Computed values

Q: What does DFT (r2SCAN) give for monoclinic InGaO$_3$(0 0 1) (17.7 Å film)?
A: The surface energy is 1.60 J/m2.

Q: What does AM05 give for MnZn$_3$ (P6$_3$/mmc)?
A: The calculated band gap is 0.00 eV.

Task: estimate the DFT (PBE) result for Rb$_2$SnF$_6$(10$\bar{1}$0) (P$\bar{3}$m1) (10.7 Å film).
Answer: surface energy 0.15 J/m2

Task: estimate the hybrid DFT (HSE06) result for a two-dimensional crystal of CuAlI$_4$ (C2/m) (3 layers).
Answer: ionization energy 5.64 eV

Q: What does DFT (r2SCAN) give for Zr substituting for Sr in SrCd (Pm-3m) (6.25% Zr)?
A: The lattice constant a is 4.000 Å, the mean distance from the doped site to its 8 nearest neighbours is 3.111 Å and the change in volume per atom is -3.034 %.

Q: What does DFT (PBE) give for neutral P on the Ga site (next to 1 P and 3 Sb) in Ga$_3$PAsSb (P3m1) (24-atom cell)?
A: The mean outward shift of the defect site's first shell of neighbours is 0.031 Å and the largest shift of a host atom is 0.050 Å.

Task: estimate the DFT (PBEsol) result for ordered In$_{0.5}$Ga$_{0.5}$P (P3m1).
Answer: hole mass (harmonic mean over directions) 0.210 m_e

Task: estimate the DFT (PBE) result for Ba$_2$TiPbO$_6$ (Fm$\bar{3}$m).
Answer: calculated widest gap near the Fermi level 1.520 eV and calculated gap between filled and empty levels 1.520 eV

Task: estimate the DFT (PBE) result for Ga$_3$N$_2$As (I$\bar{4}$m2).
Answer: volume 15.2 Å³/atom

Q: What does DFT (PBE) give for a neutral O self-interstitial in CsIO$_3$ (R3m) (35-atom cell, from the pure elements) (remark: doubtful: it includes the strain energy of another functional's geometry)?
A: The defect formation energy is 1.19 eV.

Q: What does DFT (PBE) give for ZrCoH$_3$ (Cmcm)?
A: The net moment is 0.15 μB/atom.

Task: estimate the DFT (PBEsol) result for the neutral O vacancy (site 3 of 4) in TiRu$_2$IrO$_8$ (Cmm2) (24-atom cell).
Answer: density of states within about 0.4 eV of the Fermi level 0.582 states/eV per atom

Q: What does hybrid DFT (HSE06) give for SnSi3O8 (Cmmm)?
A: The calculated widest gap near the Fermi level is 5.312 eV and the calculated gap between filled and empty levels is 5.312 eV.

Q: What does DFT (PBE) give for the neutral O vacancy (next to 2 Mg and 4 Zn) in ordered Mg$_{0.25}$Zn$_{0.75}$O (Pm$\bar{3}$m) (32-atom cell)?
A: The mean outward shift of the defect site's first shell of neighbours is -0.050 Å and the largest shift of a host atom is 0.127 Å.

Task: estimate the DFT (r2SCAN) result for KLuS$_2$(11$\bar{2}$0) (R$\bar{3}$m) (4.0 Å film).
Answer: electron affinity 2.13 eV

Q: What does DFT (LDA) give for Sn2AsBr (Pmn21) (remark: doubtful: the gap is so narrow that the bands may be inverted)?
A: The mean electron mass is 0.21 m_e.

Task: estimate the DFT (r2SCAN) result for ordered InGa$_{0.5}$Al$_{0.5}$Se$_3$ (R3).
Answer: energy of formation -0.67 eV/atom

Task: estimate the DFT (PBEsol) result for CoNbO4 (C2/m).
Answer: lattice constant a 12.09 Å, lattice constant b 3.776 Å, lattice constant c 6.410 Å, density 5.148 g/cm³, mean distance to the nearest neighbour 1.843 Å and β of the conventional cell 107.8 °
In the lab, CoNbO4 (C2/m) shows a = 12.129, b = 3.749, c = 6.512 Å (on the paper's own axes).

Task: estimate the PBE+D3 result for the neutral In vacancy in ordered In$_{0.25}$Ga$_{0.75}$Se (P3m1) (32-atom cell) (remark: doubtful: the moment doesn't fit the electron count, so bands are partly filled on this k-mesh).
Answer: net spin moment of the cell 0.773 μB and largest spin moment on one atom 0.249 μB

Task: estimate the SevenNet-l3i5 (machine-learned potential) result for a neutral Pa self-interstitial in Na$_3$PaF$_8$ (I4/mmm) (24-atom cell, from the pure elements).
Answer: defect formation energy 1.09 eV

Q: What does DFT (LDA) give for rh-In$_2$O$_3$(0001) (7.3 Å film)?
A: The ionization energy is 7.36 eV.
Measurements on In2O3 (Ia-3) find an ionisation energy of 8.15 eV.

Q: What does DFT (PBEsol) give for Pb2Si2GeC3 (Fmm2) (remark: doubtful: the cell and its end members may not have kept one structure)?
A: The energy of mixing from PbSiGe2 and PbSiC2 in the P-4m2 structure is 145.8 meV/atom.

Q: What does MACE-MPA-0 (machine-learned potential) give for MgSnN$_2$(11$\bar{2}$0) (R3m) (5.1 Å film)?
A: The surface energy is 1.43 J/m2.

Task: estimate the PET-MAD-S 1.6 (machine-learned potential) result for AgGaSeS (I212121).
Answer: energy of mixing from AgGaS2 and AgGaSe2 in the I-42d structure 4.094 meV/atom